[optPBE-vdW] In2SnSTe2 [P3m1]: average volume per atom = 30.3 A^3/atom
[PBEsol] FeCuGe [Cmcm, #63]: average volume per atom = 12.1 A^3/atom
[r²SCAN+D3(BJ)] TiBrI2 [Ama2], +3% uniaxial strain along [010]: average volume per atom = 35.1 A^3/atom
[GFN1-xTB (tight binding)] GaAl2BP4 [Imm2, #44]: average volume per atom = 19.4 A^3/atom
[MACE-MPA-0 (machine-learned potential)] Ga4SiC4 [P63mc], -0.75% biaxial strain in the (0001) plane: average volume per atom = 12.0 A^3/atom
[rVV10] NbMn2Te6 [C2/m, #12], under biaxial strain of +0.8% in the (010) plane: average volume per atom = 27.0 A^3/atom
[r2SCAN] Ba2WCuO6 [I4/mmm, #139]: average volume per atom = 13.5 A^3/atom; vs experimental value: Ba2WCuO6 (I4/m): volume = 13.37 Å³/atom (diffraction)
[PBEsol] Al2SnSe [I-42d, #122], P = 4 GPa: average volume per atom = 24.9 A^3/atom
[BEEF-vdW] BaNiCl6 [R-3m, #166], P = 1 GPa: average volume per atom = 25.3 A^3/atom
[SevenNet-0 (machine-learned potential)] cubic calcium metasilicate perovskite [Pm-3m, #221]: average volume per atom = 9.4 A^3/atom; vs experimental value: CaSiO3 (P-1): volume = 12.56 Å³/atom (diffraction)
[HSE06+D3] C6F4I2 [P2_1/c, #14], under biaxial strain of +1% in the (001) plane: average volume per atom = 18.8 A^3/atom; vs experimental value: unstrained C6F4I2 (P21/c): volume = 17.39 Å³/atom (180 K, diffraction)
[r²SCAN+rVV10] Sn3O4 [P21/c], -1.5% uniaxial strain along [001]: average volume per atom = 16.1 A^3/atom
[r²SCAN+D3(BJ)-ATM] C4H6I2N2Zn [Cmcm, #63], P = 1 GPa: average volume per atom = 15.6 A^3/atom; vs experimental value: C4H6I2N2Zn (Cmcm) at ambient pressure: volume = 17.37 Å³/atom (220 K, diffraction)
[HSE06] Pt3AlNi4 [Pmm2] (remark: doubtful): average volume per atom = 13.3 A^3/atom
[HSE06+D3(BJ)] C28H24N2O4S4 [P-1, #2], P = 1.5 GPa (remark: doubtful: the cell isn't fully relaxed): average volume per atom = 9.3 A^3/atom; vs experimental value: C28H24N2O4S4 (P-1) at ambient pressure: volume = 10.78 Å³/atom (296 K, diffraction)
[PBEsol] α-bismuth ferrite: average volume per atom = 12.1 A^3/atom; vs experimental value: volume = 12.46 Å³/atom (298 K, diffraction)